DFT results

ordered Mg$_{0.75}$Hg$_{0.25}$O [P$\bar{4}$3m, #215]; WC; mean atomic volume: 13 Å³/atom
TaIrSi [F$\bar{4}$3m, #216], uniaxial strain ε = -1.5% along [111]; DFT-r2SCAN (remark: without LO-TO splitting); highest optical phonon frequency at Γ: 302 cm-1
gamma′-trinickel aluminide, biaxial ε$_∥$ = +1.2%, (110) plane; WC (remark: doubtful: the smearing may have much effect on the result); DOS spin polarization near E$_F$: -35.16 %; highest spin magnetic moment among all atomic sites: 0.240 Bohr magnetons [measured: unstrained Ni3Al (cubic Cu3Au type (L1_2), Pm-3m): ordered moment 0.075 μB (for Ni, magnetisation)]
Zr6NiInGa [P-6]; HSE12; bulk modulus: 117 GPa
CdZnSc$_4$O$_8$ [F$\bar{4}$3m, #216]; DFT-PBEsol; frequency of the lowest Γ-point optical mode (negative values denote imaginary frequencies): 116.3 cm-1; direction-averaged optical dielectric constant: 4.580; orientation-averaged phonon thermal conductivity at 300 K: 8.770 W m⁻¹ K⁻¹; orientation-averaged phonon thermal conductivity at 300 K for isotopically pure material: 8.860 W m⁻¹ K⁻¹; long-wavelength index of refraction (isotropic average): 2.140; Δn (n$_e$ − n$_o$): 0.000
MoCo$_2$ [Immm, #71]; r²SCAN+rVV10; density of states within about 0.2 eV of the Fermi energy: 0.821 states/eV per atom; Fermi-surface average of v$_F$: 3.457 10⁵ m/s; DOS spin polarization near E$_F$: -40.03 %; highest spin magnetic moment among all atomic sites: 1.412 Bohr magnetons
Pd6Au2Zn3Cd [I4mm]; DFT-HSE06; density of states within about 0.4 eV of the Fermi energy: 0.193 states/eV per atom
baddeleyite-type titanium(IV) oxide [P2$_1$/c, #14]; DFT-r2SCAN; lattice parameter a: 4.802 Å; lattice parameter b: 4.869 Å; cell parameter along the c axis: 5.036 Å; density: 4.573 g/cm3; average nearest-neighbor distance ⟨d$_{NN}$⟩: 1.907 Å; cell angle beta (conventional cell): 99.84 degrees [measured: density 4.72 g/cm³ (akaogiite)]
Hf$_6$N$_2$O [P$\bar{3}$1m, #162]; DFT-r2SCAN (remark: doubtful: two programs disagree under PBEsol); formation energy: -1.5 eV atom⁻¹
YPd2Al [R-3m]; PET-MAD-S 1.6 (machine-learned potential); Voigt–Reuss–Hill shear modulus: 38.20 GPa; E$_{Hill}$: 101.3 GPa; c$_{11}$: 173.0 GPa; c$_{12}$: 89.29 GPa; c$_{13}$: 65.96 GPa; c$_{33}$: 114.8 GPa
Rb$_2$NaRhI$_2$Br$_4$ [C2/m, #12]; TASK (remark: doubtful); reciprocal of the direction-averaged inverse hole effective mass: 3.584 m_0
molybdenum(III) chloride [R$\bar{3}$c, #167]; DFT-PBEsol; magnetization M: 0.0 μB per atom
Cd$_3$Zn$_2$Se$_2$Te$_3$ [R3m, #160], biaxial ε$_∥$ = +0.75%, (0001) plane; DFT-r2SCAN; mean atomic volume: 30 Å³/atom
HfAuAl [P$\bar{6}$m2, #187]; DFT (LDA); density of states within about 0.2 eV of the Fermi energy: 0.529 states/eV per atom; Fermi-surface average of v$_F$: 4.703 10⁵ m/s
CaZn [Cmcm, #63]; DFT-PBEsol; density of states within about 0.2 eV of the Fermi energy: 0.811 states/eV per atom; Fermi-surface average of v$_F$: 4.470 10⁵ m/s
CuAu2Zn [I-4m2]; DFT-HSE06; density of states within about 0.2 eV of the Fermi energy: 0.245 states/eV per atom; Fermi-surface average of v$_F$: 13.73 10⁵ m/s